{"formula": "BeCu3O4", "sg": "#156", "xc": "LDA", "magnetic moment [μB/atom]": 0.00}
{"formula": "Te3SeO12", "sg": "#83", "xc": "PBEsol", "volume per atom [A^3/atom]": 12.4}
{"formula": "LuTaO4", "sg": "#115", "xc": "PBEsol", "remark": "doubtful", "calculated band gap E_g [eV]": 2.09}
{"formula": "ZnAl2SnN4", "sg": "#6", "xc": "PBE", "volume per atom [A^3/atom]": 12.3}
{"formula": "ErNbMo4", "sg": "#216", "case": "under uniaxial strain of -2% in the [110] direction", "xc": "PBEsol", "electronic DOS in a window of about ±0.2 eV centered on the Fermi energy [states/eV per atom]": 1.294, "DOS spin polarization near E_F [%]": -55.62, "maximum local spin moment [μB]": 2.684, "strain energy [meV/atom]": 3.660, "σ (uniaxial, tension positive) [GPa]": -3.257}
{"formula": "VGe2Sb", "sg": "R3m", "case": "+1.6% biaxial strain in the (0001) plane", "xc": "PET-OMAD-S (machine-learned potential)", "volume per atom [A^3/atom]": 19.3}
{"formula": "WMoC", "sg": "#156", "xc": "PET-OMat-S (machine-learned potential)", "volume per atom [A^3/atom]": 12.6}
{"formula": "BaPb2As2O8", "sg": "P1", "case": "+1% biaxial strain in the (010) plane", "xc": "PBE0@PBE", "calculated E_g (direct) [eV]": 5.693}
{"formula": "monoclinic HfO2", "xc": "PBEsol", "remark": "without LO-TO splitting", "highest Γ-point phonon frequency [cm⁻¹]": 768, "experimental value": "highest zone-centre phonon = 773 cm⁻¹ (Raman scattering)"}
{"formula": "Li8VO6", "sg": "#148", "case": "(0001) plane strained biaxially by +0.75%", "xc": "PBEsol", "volume per atom [A^3/atom]": 8.1}
{"formula": "Au3In3N2Sb2", "sg": "P4mm", "xc": "PET-MAD-S 1.6 (machine-learned potential)", "formation enthalpy [eV/atom]": 0.48}
{"formula": "WS3", "sg": "#221", "case": "(111) plane strained biaxially by +1.2%", "xc": "r2SCAN", "remark": "without LO-TO splitting", "highest Γ-point phonon frequency [cm⁻¹]": 351}
{"formula": "ordered ZnS0.5Se0.5", "sg": "#156", "xc": "PBEsol+SOC", "remark": "doubtful: it includes the strain energy of another functional's geometry", "formation enthalpy [eV/atom]": -0.71}
{"formula": "PbSi5C3Ge3", "sg": "#156", "xc": "PBEsol", "formation enthalpy [eV/atom]": 0.14}
{"formula": "RuCo2NiSi8", "sg": "R3m", "xc": "PET-OMat-S (machine-learned potential)", "Voigt–Reuss–Hill shear modulus [GPa]": 46.63, "Young's modulus (Voigt–Reuss–Hill average) [GPa]": 126.7, "elastic stiffness coefficient c11 [GPa]": 204.6, "elastic stiffness coefficient c12 [GPa]": 112.3, "elastic stiffness coefficient c13 [GPa]": 122.9, "elastic stiffness coefficient c33 [GPa]": 226.6}
{"formula": "Fe3CoNi2", "sg": "#123", "case": "(001) plane strained biaxially by +1%", "xc": "PBEsol", "electronic DOS in a window of about ±0.2 eV centered on the Fermi energy [states/eV per atom]": 0.874, "DOS spin polarization near E_F [%]": -61.85, "maximum local spin moment [μB]": 2.729}
{"formula": "ZnGeSe3", "case": "two-dimensional structure", "xc": "PBEsol+D3(BJ)", "calculated band gap E_g [eV]": 0.00}
{"formula": "Fe6TeSe5", "sg": "#146", "case": "under 4 GPa pressure", "xc": "PBE", "magnetic moment [μB/atom]": 0.00}
{"formula": "ZrS2", "case": "sheet", "xc": "PBEsol", "ionisation energy [eV]": 6.37}
{"formula": "ordered YSc0.5Ga0.5N2", "sg": "#166", "xc": "MACE-MPA-0 (machine-learned potential)", "frequency of the lowest Γ-point optical mode (negative values denote imaginary frequencies) [cm⁻¹]": 81.89}
{"formula": "theta-Al2O3", "sg": "#12", "case": "under uniaxial strain of +4.5% in the [010] direction, other dimensions fixed", "xc": "PBE", "remark": "doubtful", "hole effective mass (harmonic mean over directions) [m_e]": 6.914}
{"formula": "3C-SiC", "case": "(001) plane strained biaxially by +1%", "xc": "PW91", "volume per atom [A^3/atom]": 10.7, "experimental value": "unstrained SiC (F-43m): volume = 10.35 Å³/atom (diffraction)"}
{"formula": "RuCo", "sg": "#156", "xc": "PBE", "remark": "doubtful: it includes the strain energy of another functional's geometry", "formation enthalpy [eV/atom]": 0.14}
{"formula": "WPtSi", "sg": "Amm2", "case": "on the lattice of WNiSi", "xc": "PBE", "calculated band gap E_g [eV]": 0.00}
{"formula": "ordered Ga0.6Al0.4N", "sg": "#160", "case": "+1.5% (0001) biaxial strain, out-of-plane dimension fixed", "xc": "PET-OMat-S (machine-learned potential)", "strain energy [meV/atom]": 7.049, "⟨σ_∥⟩ (tension positive) [GPa]": 6.425}
{"formula": "SnCSi6", "sg": "P-42m", "case": "-0.5% biaxial strain in the (001) plane", "xc": "PBEsol", "volume per atom [A^3/atom]": 18.5}
{"formula": "NiAs-type MoN", "sg": "#194", "case": "+1.5% (0001) biaxial strain, out-of-plane dimension fixed", "xc": "LDA (VWN)", "electronic DOS in a window of about ±0.2 eV centered on the Fermi energy [states/eV per atom]": 0.500, "average Fermi velocity [10⁵ m/s]": 6.656}
{"formula": "Pb4SnS5", "sg": "I4/mmm", "case": "on the lattice of Pb4SnSe5", "xc": "HSEsol", "calculated E_g (direct) [eV]": 0.641}
{"formula": "Ga5AlP3As3", "sg": "#25", "case": "under uniaxial strain of +2% in the [001] direction", "xc": "PBEsol", "hole effective mass (harmonic mean over directions) [m_e]": 0.164, "strain energy [meV/atom]": 2.242, "σ (uniaxial, tension positive) [GPa]": 1.780}
{"formula": "NbW2", "sg": "#69", "xc": "MACE-MPA-0 (machine-learned potential)", "volume per atom [A^3/atom]": 16.7}
{"formula": "CuPt-ordered In0.5Ga0.5Sb", "case": "under uniaxial strain of +2% in the [11-20] direction", "xc": "r2SCAN", "remark": "doubtful: it includes the strain energy of another functional's geometry", "strain energy [meV/atom]": 1.347}
{"formula": "RuCuAl", "sg": "#107", "xc": "PET-OMAD-S (machine-learned potential)", "formation enthalpy [eV/atom]": -0.18}